Calculated properties

GGA-PBEsol predicts that vacancy-ordered double perovskite PtRb2I6 (-1.5% (001) biaxial strain) (remark: doubtful: the smearing may have much effect on the result; without LO-TO splitting) has a highest optical phonon frequency at Γ of 185 1/cm.

GGA-PBEsol gives an isolated sheet of CuBr (fixed CuI cell) (remark: without LO-TO splitting) a highest optical phonon frequency at Γ of 183 1/cm.

GGA-PBE gives CuPt-ordered Ga2PAs ([0001] axis strained uniaxially by +1.5%) (remark: without LO-TO splitting) a highest optical phonon frequency at Γ of 328 1/cm.

GGA-PBE gives K3SI [#146] (remark: without LO-TO splitting) a highest optical phonon frequency at Γ of 209 1/cm.

DFT-LDA gives InTe [#194] ([11-20] axis strained uniaxially by +1.6%) (remark: without LO-TO splitting) a highest optical phonon frequency at Γ of 213 1/cm.

revPBE predicts that GeSi3 [#156] (under an applied pressure of 2 GPa) (remark: without LO-TO splitting) has a highest optical phonon frequency at Γ of 489 1/cm. Experimentally, Si0.75Ge0.25 (diamond-type random alloy, Fd-3m) has a highest zone-centre phonon of 502 cm⁻¹ (film, 300 K, Raman scattering).

SevenNet-l3i5 (machine-learned potential) predicts that Zr2CaPbO6 [#123] (remark: without LO-TO splitting) has a highest optical phonon frequency at Γ of 757 1/cm.

EAM (force field) gives Al5CuMoTa [#123] (remark: without LO-TO splitting) a highest optical phonon frequency at Γ of 296 1/cm.

GGA-PBEsol predicts that Cd2SeTe [#115] (remark: without LO-TO splitting) has a highest optical phonon frequency at Γ of 168 1/cm.

GGA-PBE predicts that willemite-II Si3N4 [I-43d] (remark: without LO-TO splitting) has a highest optical phonon frequency at Γ of 907 1/cm. In the lab, Si3N4 (P63/m) shows a highest zone-centre phonon of 1047 cm⁻¹ (Raman).

RPBE gives Bi2LaLi3 [#164] (-1% (0001) biaxial strain) (remark: without LO-TO splitting) a highest optical phonon frequency at Γ of 344 1/cm.

GGA-PBEsol predicts that Ti2VPt [Fm-3m] (remark: without LO-TO splitting) has a highest optical phonon frequency at Γ of 261 1/cm.

PET-OMat-S (machine-learned potential) predicts that GaInSb2 [#156] (remark: without LO-TO splitting) has a highest optical phonon frequency at Γ of 189 1/cm.

PET-OMat-S (machine-learned potential) gives GeScInSe4 [#119] (remark: without LO-TO splitting) a highest optical phonon frequency at Γ of 247 1/cm.

GGA-PBEsol gives cubic SnCaO3 (remark: without LO-TO splitting) a highest optical phonon frequency at Γ of 739 1/cm.

GGA-PBEsol gives lonsdaleite Si (remark: without LO-TO splitting) a highest optical phonon frequency at Γ of 504 1/cm. As measured, it has a highest zone-centre phonon of 516 cm⁻¹ (4-layer polytype, powder, Raman at room temperature).

PBE+D3(BJ) gives Pb4C3Ge [#215] (remark: without LO-TO splitting) a highest optical phonon frequency at Γ of 446 1/cm.

SevenNet-l3i5 (machine-learned potential) gives lonsdaleite (C) [#194] (remark: without LO-TO splitting) a highest optical phonon frequency at Γ of 1413 1/cm. Measurements on C (diamond, Fd-3m) find a highest zone-centre phonon of 1332 cm⁻¹ (single crystal, Raman).

GGA-PBEsol gives PtCo3Fe4 [#229] (remark: without LO-TO splitting) a highest optical phonon frequency at Γ of 317 1/cm.

PET-OMat-S (machine-learned potential) gives FeCrB4 [#187] (remark: without LO-TO splitting) a highest optical phonon frequency at Γ of 761 1/cm.

MACE-MPA-0 (machine-learned potential) gives TaScCa2O6 [#25] (remark: without LO-TO splitting) a highest optical phonon frequency at Γ of 794 1/cm.

SevenNet-0 (machine-learned potential) predicts that NbHfO4 [#141] (remark: without LO-TO splitting) has a highest optical phonon frequency at Γ of 591 1/cm.

r²SCAN gives VTaN2 [#187] (remark: without LO-TO splitting) a highest optical phonon frequency at Γ of 653 1/cm.

PET-OMAD-S (machine-learned potential) predicts that GaInY2As4 [P4/mmm] (remark: without LO-TO splitting) has a highest optical phonon frequency at Γ of 211 1/cm.

GGA-PBEsol predicts that Al2Ru [#70] ([100] axis strained uniaxially by -2%) (remark: without LO-TO splitting) has a highest optical phonon frequency at Γ of 479 1/cm.

r²SCAN predicts that L12 AuCu3 [Pm-3m] (+3% uniaxial strain along [001]) (remark: without LO-TO splitting) has a highest optical phonon frequency at Γ of 220 1/cm.

GFN1-xTB (tight binding) predicts that SnSi5Ge6 [Pmm2] (remark: without LO-TO splitting) has a highest optical phonon frequency at Γ of 346 1/cm.

rev-vdW-DF2 predicts that BN [#187] (remark: without LO-TO splitting) has a highest optical phonon frequency at Γ of 1345 1/cm. As measured, BN (hexagonal, AA' stacking, P63/mmc) has a highest zone-centre phonon of 1367 cm⁻¹ (infrared spectroscopy).

GGA-PBEsol gives SiGe [P3m1] (+0.8% biaxial strain in the (0001) plane) (remark: without LO-TO splitting) a highest optical phonon frequency at Γ of 469 1/cm. Measurements on Si0.5Ge0.5 (diamond-type random alloy, Fd-3m) find a highest zone-centre phonon of 490 cm⁻¹ (film, 300 K, Raman scattering).

GGA-PBEsol predicts that SnGaSrH [#156] (remark: without LO-TO splitting) has a highest optical phonon frequency at Γ of 1187 1/cm.

vdW-DF2 predicts that wurtzite GaN [P63mc] (remark: without LO-TO splitting) has a highest optical phonon frequency at Γ of 615 1/cm. Experimentally, it has a highest zone-centre phonon of 692 cm⁻¹ (300 K, inelastic x-ray scattering).

rigid-ion Morse (force field) gives SnSi2O6 [#5] ([100] axis strained uniaxially by +3%) (remark: without LO-TO splitting) a highest optical phonon frequency at Γ of 1005 1/cm.